Calculated properties

Ge2TeSe4S2 (C2), -1% uniaxial deformation along [010] by HSE06 (remark: doubtful) → theoretical band gap 0.35 eV
Ga2BN2P (Imm2), +2% uniaxial deformation along [001] by HSEsol → theoretical band gap 1.96 eV
InAl2BN4 (P-42m) by TASK → theoretical band gap 3.05 eV
ScAuAg (I4mm) by OFR2 → theoretical band gap 0.00 eV
ZnCdAs2P2 (P1) by HSE06 → theoretical band gap 1.29 eV
SrCu2Ga3 (P6/mmm) by WC → theoretical band gap 0.00 eV
Pd7Zn (I4/mmm) by MS-B86bl → theoretical band gap 0.00 eV
Mg3ZnO4 (Pmmm) by LDA → theoretical band gap 3.21 eV
TeO3 (R-3c) by HSE06 → theoretical band gap 3.01 eV; vs observed: band gap 3.25 eV (VF3-type rhombohedral (phase I, beta-TeO3), powder)
Ba4Mg2BiAsSb2 (Pm) by HLE17 → theoretical band gap 0.99 eV
TiZrGe (Ima2) by PBEsol+DMFT → theoretical band gap 0.00 eV
Ba2Al3Ag (R-3m) by HSE06 → theoretical band gap 0.00 eV
SrLaAuSTe2 (Cmcm), +1.6% equibiaxial strain in (001) by HSE06 → theoretical band gap 1.43 eV
BeHg4SSe4 (R3m) by HSE06 → theoretical band gap 0.33 eV
sphalerite ZnTe, -1.5% equibiaxial strain in (001) by PBEsol → theoretical band gap 1.25 eV; vs observed: unstrained ZnTe (cubic, F-43m): band gap 2.26 eV (300 K)
chalcopyrite CdSiAs2, +2% (100) biaxial strain, out-of-plane dimension fixed by r2SCAN+rVV10 → theoretical band gap 0.80 eV; vs observed: unstrained CdSiAs2 (chalcopyrite, I-42d): band gap 1.6 eV (298 K)